First-principles data

We ran GFN1-xTB (tight binding) on SiGe (Pmna, No. 53) (+1.5% shear strain between [100] and [010]) and found that its calculated Eg (direct) is 0.336 eV. We ran PET-OMat-S (machine-learned potential) on In2Co2AgAu (P-6m2, No. 187) (remark: not the ground state) and found that its E_f is 0.25 eV per atom. When CdK4P2 (R-3m, No. 166) is calculated with r2SCAN, the cell length a is 5.683 Å, the lattice parameter c is 27.09 Å, the volumetric mass density is 2.174 g/cm³, the mean nearest-neighbour distance is 2.914 Å, the smallest first-neighbour distance of potassium is 3.234 Å and the longest K bond length in the first coordination shell is 3.965 Å. When it is measured, a = 5.681 Å (single crystal, single-crystal X-ray diffraction). When ZrWSiGe (Pmm2, No. 25) is calculated with PET-MAD-S 1.6 (machine-learned potential) (remark: doubtful: it relaxed to a cell whose proportions differ from the given one's by over 8%), the bulk modulus K is 154 GPa. We ran GFN1-xTB (tight binding) on BAs (boron monoarsenide) (P63/mmc, No. 194) and found that its volume per atom is 17.2 Å³ per atom. Experimentally, BAs (F-43m) has a volume of 13.63 Å³/atom (diffraction). We ran PET-OMat-S (machine-learned potential) on TaNbN2 (P-3m1, No. 164) (remark: without LO-TO splitting) and found that its highest-frequency Γ mode without LO–TO splitting is 519 1/cm. When W4SeTe7 (Pm, No. 6) is calculated with PBE0@PBE, the calculated Eg (direct) is 1.785 eV. When WMo2ReS8 (P3m1) is calculated with PBE+D3(BJ), the cell length a is 3.149 Å, the lattice parameter c is 24.02 Å, the volumetric mass density is 6.592 g/cm³, the mean nearest-neighbour distance is 2.400 Å, the smallest first-neighbour distance of molybdenum is 2.399 Å and the longest Mo bond length in the first coordination shell is 2.401 Å.